DFT results

| formula | symmetry | system | expt. | theory | remark | result |
|---|---|---|---|---|---|---|
| monoclinic ordered Ga<sub>2</sub>Se<sub>2.5</sub>S<sub>0.5</sub> | No. 8 | - | - | GW (G0W0@r²SCAN) | - | calculated electronic band gap 2.07 eV |
| rhombohedral In<sub>3</sub>Ga<sub>2</sub>P<sub>3</sub>Bi<sub>2</sub> | No. 160 | - | - | PBEsol+D3(BJ) | - | calculated electronic band gap 0.00 eV |
| SrSbO3 | R-3 | - | - | HSE | - | Γ-point frequency of the computational cell's topmost phonon branch 658.3 1/cm |
| monoclinic TiNb<sub>2</sub>N<sub>3</sub> | No. 8 | - | - | PBEsol+DMFT | - | largest persistent d-electron local moment in the paramagnet 0.151 μB; maximum equal-time d-shell moment 1.573 μB; effective mass enhancement 1.165 |
| cubic Mg<sub>2</sub>Si | - | biaxially strained by +3% in the (110) plane, cell otherwise fixed | - | PBEsol+D3(BJ) | - | lowest zone-centre optic mode frequency (negative when imaginary) 241.6 1/cm |
| orthorhombic TeO<sub>2</sub> | No. 43 | biaxially strained by +3% in the (001) plane, cell otherwise fixed | - | r²SCAN | - | E<sub>strain</sub> 11.21 meV per atom; mean in-plane stress σ<sub>∥</sub> (positive = tensile) 3.513 GPa |
| orthorhombic Be<sub>2</sub>CdSe<sub>2</sub>Te | No. 36 | - | - | r²SCAN-L | - | effective mass of electrons 0.39 mₑ |
| tetragonal Nb<sub>2</sub>Mo | No. 139 | - | - | PET-OMAD-S (machine-learned potential) | - | formation energy per atom -0.10 eV per atom |
| tetragonal Co<sub>2</sub>AgSi<sub>2</sub> | No. 127 | using the Co<sub>2</sub>CuSi<sub>2</sub> cell parameters | - | SCAN+rVV10 | - | DOS near E<sub>F</sub> (about ±0.2 eV) 0.270 states/eV per atom |
| BaSrAlTaO6 | F-43m | - | - | GGA-PBEsol | - | G<sub>VRH</sub> 110.5 GPa; Young's modulus E in the Hill approximation 275.1 GPa; Γ-point frequency of the computational cell's topmost phonon branch 817.5 1/cm; polycrystalline Poisson's ratio ν (Hill average) 0.245; isotropic aggregate V<sub>P</sub> 6.728 km/s; shear sound speed (polycrystalline) 3.911 km/s |
| monoclinic SnSe<sub>2</sub>O<sub>6</sub> | No. 14 | - | - | SevenNet-l3i5 (machine-learned potential) | without LO-TO splitting | highest optical phonon frequency at Γ 829 1/cm |
| RhAl3 | Pm-3n | - | - | TM | - | volume 14.4 Å^3/atom |
| tetragonal PtNi<sub>2</sub>Al<sub>3</sub> | No. 123 | - | - | r²SCAN | - | volume 12.6 Å^3/atom |
| hexagonal CaPtP | No. 194 | - | - | r²SCAN | - | DOS near E<sub>F</sub> (about ±0.2 eV) 0.455 states/eV per atom; Drude plasma energy ħω_p averaged over directions 5.477 eV; ħω_p,ab 6.590 eV; intraband plasma energy for polarisation parallel to the c axis 1.770 eV; direction-averaged ρλ 13.55 10⁻¹⁶ Ω m²; product of resistivity and electron mean free path in the ab plane 9.567 10⁻¹⁶ Ω m² |
| monoclinic FrAu<sub>2</sub>CuSe<sub>2</sub> | No. 12 | - | - | HISS | - | calculated lowest direct band-gap energy E<sub>dir</sub> 2.640 eV |
| trigonal In<sub>2</sub>Ga<sub>2</sub>As<sub>3</sub>Sb | No. 156 | +1.6% uniaxial strain parallel to [1-100] | - | PET-OMAD-S (machine-learned potential) | - | lowest zone-centre optic mode frequency (negative when imaginary) 29.07 1/cm |
| AuGeSb | P3m1 | on the lattice of AuGeAs | - | SOGGA | - | DOS near E<sub>F</sub> (about ±0.2 eV) 0.353 states/eV per atom; mean Fermi speed 12.46 10⁵ m/s |
| orthorhombic MgLuNO | No. 51 | - | - | BEEF-vdW | - | formation energy per atom -2.13 eV per atom |
| cuprite Cu<sub>2</sub>O | - | biaxial ε<sub>∥</sub> = -1.5%, (111) plane | unstrained Cu2O (Pn-3m): volume 12.97 Å³/atom (diffraction) | SCAN+rVV10 | - | volume 12.7 Å^3/atom |
| R-Nb<sub>2</sub>O<sub>5</sub> | - | [010]–[001] shear strain: +1.8% | unstrained Nb2O5 (B, C2/c): refractive index 2.64 (at 632.8 nm) | r²SCAN | - | lowest zone-centre optic mode frequency (negative when imaginary) 125.2 1/cm; ⟨ε<sub>∞</sub>⟩ 4.715; mean long-wavelength refractive index 2.171 |
| orthorhombic La<sub>2</sub>PtAl | No. 38 | - | - | GGA-PBEsol | without LO-TO splitting | highest optical phonon frequency at Γ 273 1/cm |
| monoclinic V<sub>4</sub>CrFe<sub>3</sub> | No. 5 | - | - | MACE-MPA-0 (machine-learned potential) | - | θ<sub>D</sub>^el 464.2 K |
| monoclinic HfRuIBr<sub>5</sub> | No. 8 | - | - | r²SCAN+D3(BJ) | doubtful | hole eff. mass (directional harmonic avg.) 5.671 mₑ |
| trigonal Ti<sub>5</sub>CrSe<sub>6</sub> | No. 162 | - | - | LDA | - | DOS near E<sub>F</sub> (about ±0.4 eV) 0.828 states/eV per atom; DOS spin polarization near E<sub>F</sub> 11.99 %; maximum spin magnetic moment on a single atom 1.846 μB |
| Cu2AgAl3O6 | C2/m | - | - | GGA-PBEsol | - | shear sound speed (polycrystalline) 3.716 km/s; θ<sub>D</sub>^el 569.5 K |
| CV2 | P-3m1 | +2.4% uniaxial strain along [11-20], other dimensions held | unstrained VC0.5 (alloy, orthorhombic, Pbcn): band gap 0 eV (a metal, no gap) | r²SCAN | - | calculated electronic band gap 0.00 eV |
| monoclinic TaVGa<sub>2</sub> | No. 6 | - | - | HSE | - | volume 15.4 Å^3/atom |
| half-Heusler HfPtGe | - | +1.2% uniaxial strain parallel to [001] | - | optB88-vdW | - | lowest zone-centre optic mode frequency (negative when imaginary) 167.8 1/cm |
| trigonal SrAg<sub>2</sub>SeTe | No. 156 | - | - | LDA | doubtful: it includes the strain energy of another functional's geometry | formation energy per atom -0.73 eV per atom |
| orthorhombic Ti<sub>2</sub>TaSn | No. 40 | - | - | MACE-MPA-0 (machine-learned potential) | - | formation energy per atom -0.25 eV per atom |
| tetragonal SrPtGe<sub>2</sub>Si | No. 107 | - | - | HSEsol | - | DOS near E<sub>F</sub> (about ±0.2 eV) 0.293 states/eV per atom |
| rhombohedral ordered Cd<sub>0.75</sub>Zn<sub>0.25</sub>Se | No. 160 | - | - | HSE | without LO-TO splitting | highest optical phonon frequency at Γ 222 1/cm |